PW91 predicts that YAlN2 (R-3m) has an energy of formation of -1.51 eV per atom.
DFT-r2SCAN gives a sheet of InI an electron affinity of 2.52 eV.
DFT-PBE predicts that Hf3Sn3N8 (P-6) (at p = 10 GPa) has a hole mass (harmonic mean over directions) of 1.059 m_e.
DFT-PBE predicts that Au7Zn (P2/m) (uniaxially strained by -0.75% along [010]) has a computed band gap of 0.00 eV.
DFT-PBEsol predicts that BaHfZn2 (P4/mmm) (+2% uniaxial strain along [110], other dimensions held) has a density of states within about 0.2 eV of the Fermi level of 0.652 states/eV per atom, a mean Fermi velocity of 4.001 10⁵ m/s, an energy relative to the unstrained cell of 3.429 meV/atom and a uniaxial stress, positive in tension of 2.346 GPa.
mBJ predicts that YScInN3 (Cm) (+3% shear deformation between [001] and [010]) has a hole mass (harmonic mean over directions) of 0.569 m_e.
rev-vdW-DF2 gives FeI2 (P-3m1) (remark: doubtful: the average over energy may be far from the value at the Fermi level itself, and can even change the other way) a density of states within about 0.4 eV of the Fermi level of 1.058 states/eV per atom.
rigid-ion Morse (force field) predicts that BaSrTi2O6 (P4mm) (+1% biaxial strain in the (110) plane) (remark: doubtful) has a volume of 12.6 Å³ per atom.
In experiments on TiO2 (P42/mnm), the volume is 10.41 Å³/atom (diffraction). PET-OMat-S (machine-learned potential) predicts that TiO2 (P42/nmc) has a volume of 10.2 Å³ per atom.
DFT (LDA) gives an ultrathin sheet of CdNi2Br6 (uniaxially strained in-plane by +1%, normal to a shortest lattice vector) a largest spin moment on one atom of 1.312 μB, an energy relative to the unstrained cell of 0.516 meV/atom and a uniaxial stress, positive in tension of 0.419 N/m.
DFT-PBE gives CdHgZn2S4 (P3m1) a lattice constant a of 4.015 Å, a lattice constant c of 13.33 Å, a density of 5.105 g/cm³, a mean distance to the nearest neighbour of 2.434 Å, a shortest distance from Zn to its first shell of neighbours of 2.349 Å and a longest distance from Zn to its first shell of neighbours of 2.426 Å.
DFT-r2SCAN gives TiZr3O8 (I4/mmm) (at 4 GPa) a computed smallest direct gap of 2.183 eV.